Computed values

Experimentally, unstrained MoTe2 (2H, P63/mmc) has a band gap of 1.0 eV. MVS gives 2H-molybdenum(IV) telluride (+3% shear, axes [11̄00] and [0001]) a theoretical VBM–CBM gap of 0.89 eV. PBEsol predicts that Au₄GeBi₂S [#121] (same cell size and shape as In₄GeBi₂S) has a minimum optical phonon frequency ω_min at the Γ point (imaginary modes negative) of 20.90 1/cm. RPA@r2SCAN predicts that Ru2Si [Fm-3m] has a formation energy per atom of -0.01 eV/atom. HSE06 predicts that Ba₃Be₃AsP₂H₃ [#146] (remark: doubtful: it includes the strain energy of another functional's geometry) has an alloy formation enthalpy from the P3m1 parent compounds BaBePH and BaBeAsH of 0.043 meV per atom. optPBE-vdW predicts that CrB-type yttrium monosilicide [#63] (uniaxial strain ∥ [010]: -3%) (remark: without LO-TO splitting) has a highest Γ-point phonon frequency of 345 1/cm. PBEsol gives Ba2V2Se2OF2 [I4/mmm] (remark: not the ground state; doubtful: it relaxed to a cell whose proportions differ from the given one's by over 8%) a bulk modulus B0 of 80 GPa. PBEsol predicts that Ti₅Nb [#65] has an electronic DOS in a window of about ±0.2 eV centered on the Fermi energy of 1.926 states/eV per atom. rVV10 gives In2Se5S [P1] (remark: doubtful) a directionally averaged hole effective mass (harmonic mean) of 0.863 m_e. r2SCAN+D3(BJ) gives CdBiSbF₈ [#8] (same cell size and shape as MgBiSbF₈) a minimum optical phonon frequency ω_min at the Γ point (imaginary modes negative) of 39.76 1/cm. PBEsol predicts that LaNaOSe [#129] has a bulk modulus B0 of 59 GPa. PET-OMAD-S (machine-learned potential) gives AgPSnS₄ [#74] a G_Hill of 20.90 GPa, an isotropic Young's modulus in the Voigt–Reuss–Hill (VRH) scheme of 56.99 GPa, a polycrystalline Poisson's ratio ν (Hill average) of 0.363, a longitudinal sound velocity vl (polycrystalline) of 4.661 km/s, a transverse sound velocity vt of the polycrystalline aggregate of 2.162 km/s and a Debye temperature ΘD from the average sound velocity of 265.0 K. PBEsol gives YAu₂Si₂ [#139] a V/N of 18.0 A^3/atom. r2SCAN predicts that MoPt₃ [#139] has an electrical resistivity at 300 K of 14.3 uOhm cm. MACE-MPA-0 (machine-learned potential) gives SrAgNiZn [#160] a minimum optical phonon frequency ω_min at the Γ point (imaginary modes negative) of 49.93 1/cm. HSEsol predicts that Sr3Ag2Sn2P4 [P-3m1] (on the lattice of Sr3Ag2Zn2P4) has a theoretical VBM–CBM gap of 0.00 eV. PET-OMat-S (machine-learned potential) gives MgZrIrCo [#216] a V/N of 15.7 A^3/atom. r2SCAN predicts that Mo₂TiSi₃ [#38] (uniaxial strain ∥ [010]: -1.5%) has a longest Mo–neighbour distance in the first coordination sphere of 3.205 Å and an avg. transverse strain εT of 0.339 %. HSE06 gives In₂NAs [#115] (ε_biax = -1.6% in the (001) plane) a theoretical VBM–CBM gap of 0.00 eV. PET-OMat-S (machine-learned potential) gives SrZrRh₂ [#123] (remark: without LO-TO splitting) a highest Γ-point phonon frequency of 216 1/cm. PBEsol gives Rh₂Sb [#225] (remark: without LO-TO splitting) a highest Γ-point phonon frequency of 234 1/cm. PBEsol gives K₂Li₂ThO₄ [#12] an a of 12.23 Å, a cell parameter along the b axis of 3.617 Å, a c-axis length of 8.559 Å, a crystallographic density Dx of 4.515 g/cm³, a mean NN distance of 2.165 Å and a conventional unit-cell parameter β of 131.0 deg. rVV10 predicts that InHAt₂ [#194] (remark: without LO-TO splitting) has a highest Γ-point phonon frequency of 639 1/cm. HSE06 gives SrHg2Al2 [I4/mmm] a formation energy per atom of -0.35 eV/atom. PBEsol predicts that ScTiFe₃Re [#160] (remark: not the ground state) has a magnetic moment per atom of 0.33 μ_B/atom.